r2SCAN meta-GGA gives HfZr3NbC3N2 (Imm2) an atomic volume of 12.2 Å³ per atom.
r2SCAN meta-GGA predicts that Ge5C3 (P-43m) has an atomic volume of 14.4 Å³ per atom.
rigid-ion Morse (force field) predicts that TiSiO4 (F-43m) has an atomic volume of 20.0 Å³ per atom.
EAM (force field) predicts that AuAg3 (P63/mmc) has an atomic volume of 16.9 Å³ per atom.
DFT (PBE) predicts that KRbSeBr6 (I-4m2) has an atomic volume of 34.7 Å³ per atom.
SevenNet-0+D3(BJ) (machine-learned potential) gives SnO2 (P3121) an atomic volume of 15.8 Å³ per atom. Experiment gives SnO2 (P42/mnm) a volume of 11.92 Å³/atom (diffraction).
DFT (PBEsol) predicts that PbCd4S5 (C2/m) has an atomic volume of 20.7 Å³ per atom.
PET-OMat-S (machine-learned potential) gives IrNiGe2 (Pmn21) an atomic volume of 15.0 Å³ per atom.
SevenNet-l3i5 (machine-learned potential) gives FeCo2Ni (P4/mmm) an atomic volume of 10.3 Å³ per atom.
PET-MAD-S 1.6+D3(BJ) (machine-learned potential) predicts that CaPbI4 (P2/m) has an atomic volume of 41.3 Å³ per atom.
SevenNet-l3i5+D3(BJ) (machine-learned potential) predicts that ScInO3 (R3c) has an atomic volume of 12.4 Å³ per atom.
DFT (PBEsol) predicts that orthorhombic InS (Pnnm) has an atomic volume of 22.9 Å³ per atom. In experiments on it, the volume is 23.29 Å³/atom (diffraction).
SevenNet-l3i5 (machine-learned potential) gives LiAg3Pd2H4 (Amm2) an atomic volume of 11.3 Å³ per atom.
MACE-MPA-0 (machine-learned potential) predicts that Ge3SnSi2N8 (Pm) has an atomic volume of 12.7 Å³ per atom.
MACE-MPA-0 (machine-learned potential) gives Al2Ga2CO4 (Cc) an atomic volume of 13.2 Å³ per atom.
MACE-MPA-0 (machine-learned potential) gives YLuO3 (P3m1) an atomic volume of 13.3 Å³ per atom.
SevenNet-l3i5 (machine-learned potential) predicts that Co3Cu3Al2 (R-3m) has an atomic volume of 11.8 Å³ per atom.
DFT (PBE) predicts that half-Heusler MgPtSb (F-43m) has an atomic volume of 21.3 Å³ per atom.
DFT (PBEsol) predicts that wurtzite aluminum antimonide (P63mc) has an atomic volume of 29.3 Å³ per atom. Measurements on AlSb (F-43m) find a volume of 28.86 Å³/atom (diffraction).
DFT (PBEsol) predicts that MgTa2O6 (P42/mnm) has an atomic volume of 11.4 Å³ per atom. As measured, it has a volume of 11.38 Å³/atom (diffraction).
MACE-MPA-0 (machine-learned potential) gives HfTi2N3 (I4/mmm) an atomic volume of 10.4 Å³ per atom.
r2SCAN meta-GGA predicts that SnGeSSe (R3m) has an atomic volume of 24.6 Å³ per atom.
PET-OMat-S (machine-learned potential) gives Hf2Ga (I4/mcm) an atomic volume of 19.8 Å³ per atom. When Hf2Ga (I4/mcm) is measured, the volume is 19.74 Å³/atom (diffraction).
MACE-MPA-0 (machine-learned potential) predicts that Mg2GeSiN4 (P21) has an atomic volume of 11.5 Å³ per atom.
PET-MAD-S 1.6 (machine-learned potential) predicts that CdMgTe2 (P3m1) has an atomic volume of 34.5 Å³ per atom.
DFT (PBE) gives Fe4Te7S (R3) an atomic volume of 19.7 Å³ per atom.
r2SCAN meta-GGA gives PtPd3Ni2Si3 (Amm2) an atomic volume of 13.2 Å³ per atom.
GFN1-xTB (tight binding) predicts that Sn2Ge5C (Pm) has an atomic volume of 22.9 Å³ per atom.
vdW-DF gives ZrS2 (P63/mmc) an atomic volume of 24.6 Å³ per atom.
rev-vdW-DF2 predicts that Mo2Te3S (Cm) has an atomic volume of 23.7 Å³ per atom.
MACE-MPA-0 (machine-learned potential) predicts that In2CS (P3m1) has an atomic volume of 21.0 Å³ per atom.
DFT (PBE) gives Ti2CN (P4/mmm) an atomic volume of 9.8 Å³ per atom.